Simulation summary

Within PBEsol+SOC, Au1 Cu1 Fe1 Pt1 [I4̄m2] is found to have a net magnetization of 0.88 μ_B/atom.

ordered Fe₂In₀.₅Ga₀.₅ [P3̄m1] (SL with (m, n) = (1, 1)) was studied in TASK, where its net magnetization equals 1.71 μ_B/atom.

Within r2SCAN, Co8 Fe2 Nb1 W1 [P4̄m2] (SL with (m, n) = (2, 2)) is found to have a net magnetization of 1.35 μ_B/atom.

EuAgAs [P63/mmc] was studied in SOGGA11, where its net magnetization equals 2.33 μ_B/atom. Experimentally, it has a saturation moment per atom of 2.217 μB (single crystal, in a saturating field, in the basal plane, 2 K, dc magnetization at 9 T).

Fe2CoPt [I4/mmm] was studied in BEEF-vdW, where its net magnetization equals 1.88 μ_B/atom.

Within r2SCAN, Fe2Ga [P-3m1] is found to have a net magnetization of 1.66 μ_B/atom.

CeSeCl [P4/nmm] was studied in PBEsol, where its net magnetization equals 0.32 μ_B/atom.

Within HSE06, Ga1 Gd3 O1 [Pm3̄m] (remark: doubtful: the run may have ended in a false, metastable or unconverged electronic or spin state) is found to have a net magnetization of 4.39 μ_B/atom.

Co1 Mo2 Ni1 [I4/mmm] was studied in SCAN+rVV10, where its net magnetization equals 0.23 μ_B/atom.

Within HSE06, Al1 Co1 Mn2 [F4̄3m] is found to have a net magnetization of 2.11 μ_B/atom. Experimentally, it has a saturation moment per atom of 0.4875 μB (polycrystal, 5 K, SQUID).

Within r2SCAN, Mn1 O4 W1 [Cmcm] (remark: not the ground state) is found to have a net magnetization of 0.83 μ_B/atom.

Within PBEsol, CoNiAu2Cu2In2 [Pmmm] (2 + 2 superlattice) (remark: not the ground state) is found to have a net magnetization of 0.08 μ_B/atom.